Compound	Space group	Case	Method	Remark	Highest-frequency Γ mode without LO–TO splitting [cm⁻¹]	lab value
LiIrSc2	Fm-3m	-	DFT-r2SCAN	without LO-TO splitting	400	-
KBiO₂	R-3m	at 5 GPa	DFT-PBE	without LO-TO splitting	411	-
ZrTi₆N₇	C2/m	-	PET-OMAD-S (machine-learned potential)	without LO-TO splitting	617	-
Na₂TaNbO₆	R3	+1.5% biaxial strain in the (0001) plane	DFT-PBE	without LO-TO splitting	753	-
Al₄PAs₃	R3m	+1.5% biaxial strain in the (0001) plane	DFT-PBEsol	without LO-TO splitting	426	-
NiAs-type ScTe	P63/mmc	+2% biaxial strain in the (0001) plane	DFT-PBEsol	without LO-TO splitting	222	-
SiGe	Ama2	-2% uniaxial strain along [010]	GFN1-xTB (tight binding)	without LO-TO splitting	436	Si0.5Ge0.5 (diamond-type random alloy, Fd-3m): highest zone-centre phonon = 490 cm⁻¹ (film, 300 K, Raman scattering)
MgSc₂C₂	P-6m2	-	MACE-MPA-0 (machine-learned potential)	without LO-TO splitting	565	-
wurtzite InAs	P6₃mc	-3% biaxial strain in the (0001) plane	DFT-PBE	without LO-TO splitting	214	InAs (P63mc): highest zone-centre phonon = 217.2 cm⁻¹ (nanostructure, 78 K, Raman scattering)
LaYGa₂O₆	P4/mmm	-	MACE-MPA-0 (machine-learned potential)	without LO-TO splitting	745	-
Li₂TiO₃	Immm	+3.38% shear strain between [001] and [100]	DFT-PBEsol	without LO-TO splitting	621	-
Ga₃AlP₃Sb	Amm2	-	DFT-r2SCAN	without LO-TO splitting	447	-
CdZn₃O₄	Amm2	-	DFT-PBE	without LO-TO splitting	513	-
ZB InP	-	+0.5% biaxial strain in the (001) plane	DFT-PBE	without LO-TO splitting	282	unstrained InP (zinc blende (B3), F-43m): highest zone-centre phonon = 306.9 cm⁻¹ (confocal micro-Raman)
WP	P-6m2	-	PET-MAD-S 1.6 (machine-learned potential)	without LO-TO splitting	384	-
NbSe₂	-	free-standing 2D crystal, +1% uniaxial strain in its plane, at right angles to a shortest lattice vector	DFT-PBE	without LO-TO splitting	283	-